First-principles data

PBEsol predicts that BiMn2SbO6 in R3 (+2.25% biaxial strain in the (0001) plane, other dimensions held) has an average nearest-neighbor distance ⟨dNN⟩ of 2.030 Å, a shortest bond length from O to its first coordination sphere of 1.960 Å and a maximum first-shell bond length around oxygen of 2.116 Å.

SevenNet-l3i5 (machine-learned potential) gives AgCuGeS3 in Cm an incompressibility of 62 GPa.

PBEsol gives Zn₂PI in P6̄m2, #187 a DOS at the Fermi level of 0.186 states/eV per atom and a mean Fermi speed of 5.464 10⁵ m/s.

WC predicts that MnCoPt3Pd3 in P-4m2 has a DOS within ~0.2 eV of EF of 1.212 states/eV per atom, a near-EF spin polarization of -26.43 % and a maximum local spin moment of 3.853 μ_B.

PBEsol predicts that a sheet of In3SbTe6 (on the lattice of Bi3SbTe6) (remark: doubtful) has a conduction band minimum below the vacuum level of 4.90 eV.

LDA predicts that TiKPI in R3m, #160 has a DOS within ~0.2 eV of EF of 0.655 states/eV per atom, a mean Fermi speed of 1.115 10⁵ m/s, a near-EF spin polarization of 73.29 % and a maximum local spin moment of 0.655 μ_B.

PBEsol gives NiWO4 in P2/c (no spin) an energy with respect to the ferromagnetically initialized state of 428.1 meV per Ni atom.

PBEsol predicts that ScTe in P6₃/mmc, #194 (+3% uniaxial deformation along [0001]) has an energy difference ΔE with respect to the unstrained lattice of 3.288 meV atom⁻¹ and a tension-positive uniaxial stress of 1.537 GPa.

GW (G0W0 from PBE) gives KCsHCl in P4mm, #99 a computed VBM–CBM gap of 5.24 eV.

MACE-MPA-0 (machine-learned potential) gives Nb₃ZrSi₄ in Pmm2, #25 an average volume per atom of 16.3 Å³/atom.

PBE predicts that tetragonal CaO₂ has a ρ of 3.118 g/cm³, an average nearest-neighbor distance ⟨dNN⟩ of 1.824 Å, a unit-cell edge length a of 3.286 Å, a length of lattice vector c of 7.111 Å and a mean distance d_avg of the 10 nearest atoms from the Ca site of 2.515 Å. In the lab, it shows a density of 3.23 g/cm³ and a = 3.54, c = 5.91 Å (C11).

PBE gives SnMgK₂F₆ in Fm3̄m, #225 (at p = 5 GPa) a computed VBM–CBM gap of 3.97 eV.

r²SCAN gives Ge₂Sb₂S₅ in Cm, #8 an average volume per atom of 24.0 Å³/atom.

PBE+D3(BJ) gives Zr₄LiN₄Cl₄ in R3̄m, #166 (-1.5% isotropic strain within the (0001) plane) a unit-cell edge length a of 3.583 Å, a length of lattice vector c of 56.73 Å, a ρ of 4.500 g/cm³, an average nearest-neighbor distance ⟨dNN⟩ of 2.289 Å, a shortest bond length from Zr to its first coordination sphere of 2.084 Å and a maximum first-shell bond length around zirconium of 2.257 Å.

GFN1-xTB (tight binding) gives zinc-blende InN (-4.5% isotropic strain within the (001) plane) an average volume per atom of 16.7 Å³/atom. In experiments on unstrained InN (P63mc), the volume is 15.39 Å³/atom (diffraction).

HSE03 gives BiInSb2S6 in R3m (at 2 GPa) a computed VBM–CBM gap of 0.64 eV.

PBEsol predicts that L12 Al₃Y has a DOS within ~0.2 eV of EF of 0.317 states/eV per atom, a Voigt–Reuss–Hill shear modulus of 65.51 GPa, a Young's modulus (Voigt–Reuss–Hill average) of 155.0 GPa, a single-crystal elastic constant C11 of 165.1 GPa, a single-crystal elastic constant C12 of 39.74 GPa and a single-crystal elastic constant C44 of 67.49 GPa.

Tersoff (force field) predicts that SiC in P3m1 has a Voigt–Reuss–Hill shear modulus of 190.5 GPa, a Young's modulus (Voigt–Reuss–Hill average) of 452.3 GPa and a ΔE (vs. P63mc phase) of 0.00 meV atom⁻¹. Measurements on SiC (alpha, P63mc) find a shear modulus of 192 GPa (293 K). Measurements on SiC (α, P63mc) find a Young's modulus of 450 GPa (pressureless-sintered dense commercial ceramic).

PBEsol gives HfTi3Si8 in C222 (-1% biaxial strain in the (001) plane) an average volume per atom of 14.1 Å³/atom.

r²SCAN predicts that ordered Ta₀.₅Nb₀.₅W₂.₅Mo₀.₅ in R3m, #160 (-1.6% isotropic strain within the (0001) plane) has an average volume per atom of 16.1 Å³/atom.

MACE-MPA-0 (machine-learned potential) predicts that a two-dimensional structure of GeS₂ (in-plane uniaxial ε = -1.5%, ⊥ shortest lattice translation) has an energy difference ΔE with respect to the unstrained lattice of 1.776 meV atom⁻¹ and a uniaxial stress (tension positive) of -0.942 N/m.

SevenNet-0 (machine-learned potential) gives ordered Mg₀.₇₅Zn₀.₂₅O in R3̄m, #166 (+1% uniaxial deformation along [0001]) an average volume per atom of 9.8 Å³/atom.

r²SCAN predicts that AuPS₄ in I4̄, #82 has a Voigt–Reuss–Hill shear modulus of 13.09 GPa, a Young's modulus (Voigt–Reuss–Hill average) of 33.70 GPa, a single-crystal elastic constant C11 of 67.60 GPa, a single-crystal elastic constant C12 of 5.28 GPa, a single-crystal elastic constant C13 of 27.05 GPa and a single-crystal elastic constant C33 of 23.73 GPa.

mBJ predicts that Al4P3As in I-42m has a harmonic mean of the directional hole effective masses of 0.392 m_0.